DFT results

SrYS₂ in No. 166
functional: r2SCAN
V/N: 24 Å³ per atom

CaTlGa in No. 187
functional: r2SCAN
V/N: 25 Å³ per atom

Cd₃Zn₂(PO₄)₂ in No. 14
functional: r2SCAN+rVV10
V/N: 15 Å³ per atom

KCaI₃ in No. 62
functional: r2SCAN+rVV10
V/N: 40 Å³ per atom

chalcopyrite ZnGeN₂
functional: HSE06
V/N: 11 Å³ per atom
lab value: ZnGeN2 (Pna21): volume = 11.40 Å³/atom (diffraction)

ordered NbAs₀.₅P₀.₅ in No. 187
functional: PBEsol
V/N: 16 Å³ per atom

YCuCdP₂ in No. 11
functional: r2SCAN+rVV10
V/N: 19 Å³ per atom

NH₄In₂I₃ in No. 35
functional: rev-vdW-DF2
V/N: 23 Å³ per atom